CoCuAl2 (P4mm) | r²SCAN | net magnetic moment 0.2 μB/atom
Ni2AuSn (P4/mmm), +1.2% biaxial strain in the (001) plane | GGA-PBE | lattice constant a 4.185 Å | lattice constant c 3.431 Å | density 11.97 g/cm³ | mean distance to the nearest neighbour 2.706 Å | shortest distance from Au to its first shell of neighbours 2.706 Å | longest distance from Au to its first shell of neighbours 2.959 Å
Mn2 O6 Te1 (P42/mnm), uniaxial strain ε = -2% along [110] | MACE-MPA-0 (machine-learned potential) | energy relative to the unstrained cell 2.527 meV/atom | uniaxial stress, positive in tension -3.327 GPa
MoSi2-type Au2Al | EAM (force field) | lowest optical phonon at the zone centre (negative if imaginary) 95.27 cm⁻¹
ordered In0.5Ga0.5N (P4/mmm) | r²SCAN+rVV10 (remark: doubtful) | density of states within about 0.2 eV of the Fermi level 0.060 states/eV per atom
Ba2TiSnO6 (Pmm2), +2% biaxial strain in the (001) plane | GGA-PBE (remark: without LO-TO splitting) | highest zone-center phonon frequency 635 cm-1
Mg1 O6 Sn2 Zn1 (Pmc21) | HSE06@PBE | calculated smallest direct gap 3.001 eV
Cd1 Pb1 S2 (R3m) | PET-OMat-S (machine-learned potential) | formation energy -0.5 eV/atom
Mo1 N2 V1 (P-6m2), uniaxial strain ε = +1.5% along [11-20] | MACE-MPA-0 (machine-learned potential) | energy relative to the unstrained cell 2.483 meV/atom | uniaxial stress, positive in tension 5.619 GPa
gallium(III) sulfide (Ga2S3) (Imm2), pressurized to 6 GPa | DFT-LDA | longest distance from S to its first shell of neighbours 2.270 Å | change in volume -9.970 %
Ge9Sn (R3m) | GFN1-xTB (tight binding) (remark: without LO-TO splitting) | highest zone-center phonon frequency 248 cm-1
Ni2 Ru1 Si1 (Fm-3m), in the RuNi2Ge lattice | PBE+rVV10L | density of states within about 0.2 eV of the Fermi level 1.295 states/eV per atom | mean Fermi velocity 1.655 10⁵ m/s | largest spin moment on one atom 0.001 μB
As1 In8 N7 (Fmm2) | GFN1-xTB (tight binding) (remark: without LO-TO splitting) | highest zone-center phonon frequency 435 cm-1
LuTiGe (P4/nmm) | GGA-PBEsol | density 8.462 g/cm³ | mean distance to the nearest neighbour 2.774 Å | lattice constant a 3.953 Å | lattice constant c 7.420 Å | mean distance from the Lu site to its 9 nearest neighbours 3.044 Å; vs experiment: a = 3.992, c = 7.446 Å (powder X-ray diffraction)
Al3 Ni3 Ti1 W1 (R3m) | SevenNet-l3i5 (machine-learned potential) | volume 13 Å³/atom
21R-silicon carbide (R3m) | GGA-PBEsol (remark: doubtful: it includes the strain energy of another functional's geometry) | formation energy -0.3 eV/atom; vs experiment: SiC (3C, F-43m): formation enthalpy -66.9 kJ/mol (300 K)
Hf2ZrC2N (P-3m1) | GGA-PBEsol | density 11.09 g/cm³ | mean distance to the nearest neighbour 2.273 Å | lattice constant a 3.248 Å | lattice constant c 7.965 Å | mean distance from the Zr site to its 6 nearest neighbours 2.338 Å
yttrium tantalate (YTaO4) (P-4m2) | GW (G0W0@PBE) | calculated band gap 3.8 eV; vs experiment: YTaO4 (phase not stated): optical gap 5.1 eV (undoped, absorption and luminescence spectra)
AgPd6AuSn4 (C2/m), -2% biaxial strain in the (001) plane | GGA-PBEsol | longest distance from Ag to its first shell of neighbours 3.216 Å | strain normal to the (001) plane 3.366 %
ZnGaS2Cl (P2/m) | GGA-PBE | volume 21 Å³/atom
Ge1 Ni1 Pt1 Si1 (P21), +3% biaxial strain parallel to (100) | GGA-PBEsol | longest distance from Ge to its first shell of neighbours 3.023 Å | strain normal to the (100) plane -3.568 %
Ti3Hf2C2N3 (Imm2), +1% biaxial strain in the (001) plane | r²SCAN | lattice constant a 3.151 Å | lattice constant b 4.459 Å | lattice constant c 15.47 Å | density 8.655 g/cm³ | mean distance to the nearest neighbour 2.178 Å | shortest distance from Hf to its first shell of neighbours 2.222 Å
Al1 Ga2 N6 Sc3 (P3m1) | PET-MAD-S 1.6 (machine-learned potential) | formation energy -1.4 eV/atom
Co3 Mn3 Pt2 (P4mm) | rVV10 (remark: not the ground state) | net magnetic moment 2.0 μB/atom